Simulation summary

PBE predicts that beta-PbO2 (P42/mnm) (-1% uniaxial strain along [001]) has a mean lateral strain ε_lat of 0.472 %.
PBEsol predicts that SiZr2SnO8 (Amm2) has an electron effective mass m* of 0.35 m₀.
PBE gives AuInSn₃ (Cc) ((100)-plane biaxial strain: -0.5%) a largest Au–ligand distance in the first coordination shell of 2.953 Å and a relative change in the (100) interplanar spacing of 0.538 %.
SevenNet-0 (machine-learned potential) gives Hg₅Se₂Te₃ (Cm) a K0 of 35 GPa.
HSE06@PBE predicts that Pb₃GeO₄ (Cm) has a calculated bandgap of 2.46 eV.
Experimentally, ZnO (P63mc) has a band gap of 3.2 eV (bulk). HSE06@PBE predicts that ZnO (P6422) has a calculated bandgap of 1.92 eV.
As measured, unstrained EuIn2As2 (hexagonal, P63/mmc) has a = 4.207, c = 17.889 Å (single crystal, 90 K) and a density of 6.438 g/cm³ (single crystal, 90 K, calculated from X-ray cell). PBEsol gives EuIn₂As₂ (P6₃/mmc) (under uniaxial strain of +1% in the [11̄00] direction) a lattice constant a of 4.239 Å, a length of lattice vector c of 17.45 Å, a density of 6.540 g/cm3, an average nearest-neighbour interatomic distance of 2.770 Å, a shortest As nearest-neighbour distance of 2.705 Å and a largest As–ligand distance in the first coordination shell of 3.036 Å.
EAM (force field) predicts that AgCu₂Au (P3m1) ((101̄0)-plane biaxial strain: +1.2%) has a strain energy per atom of 1.851 meV atom⁻¹ and a mean in-plane normal stress in the tension-positive convention of 1.666 GPa.
SevenNet-0 (machine-learned potential) predicts that a 2D sheet of In₂SeS (strained +2% along both in-plane axes) (remark: without LO-TO splitting) has a highest-frequency Γ mode without LO–TO splitting of 256 cm-1.
HSE06@PBE gives Mg₂GeSiN₄ (Pc) (at p = 10 GPa) a calculated min. direct gap of 5.476 eV.
As measured, BP (zinc blende, F-43m) at ambient pressure has a highest zone-centre phonon of 794 cm⁻¹ (300 K, Raman scattering). PET-MAD-S 1.6 (machine-learned potential) gives wurtzite boron monophosphide (P6₃mc) (at p = 2.5 GPa) (remark: without LO-TO splitting) a highest-frequency Γ mode without LO–TO splitting of 822 cm-1.
optB88-vdW gives Sn₄As₃ (R3̄m) (+3.6% [11̄00] uniaxial strain, lateral dimensions fixed) a strain energy per atom of 9.034 meV atom⁻¹ and a uniaxial stress (tension positive) of 2.665 GPa.